aluminum niobate (space group F-43m) by vdW-DF3-opt1 => compression modulus 96 GPa
VRuCuAu (space group Pmmm) by GGA-PBEsol => compression modulus 220 GPa
Y2InSe (space group R-3m) by GGA-PBEsol => compression modulus 69 GPa
MgTiPt2 (space group P4/mmm) by GGA-PBEsol => compression modulus 158 GPa
antifluorite Mg2Ge (space group Fm-3m) by r2SCAN meta-GGA => compression modulus 57 GPa [experiment: bulk modulus = 54.6 GPa (single crystal, from measured single-crystal elastic constants)]
Ba3Zr2SnO9 (space group P-3m1) by PET-OMAD-S (machine-learned potential) => compression modulus 152 GPa
Ga4NAs2Sb (space group I-4) by GGA-PBEsol => compression modulus 79 GPa
YScZn6 (space group P4/mmm) by MACE-MPA-0 (machine-learned potential) => compression modulus 71 GPa
HgSnAsSb (space group I212121) by GGA-PBEsol => compression modulus 49 GPa
Ca2IrAgC (space group P4/mmm) by GGA-PBEsol => compression modulus 83 GPa
Sc2TaC2 (space group C2/c) by GGA-PBEsol => compression modulus 150 GPa
Sr2CaSnTe4 (space group P2/m) by PET-OMat-S (machine-learned potential) => compression modulus 34 GPa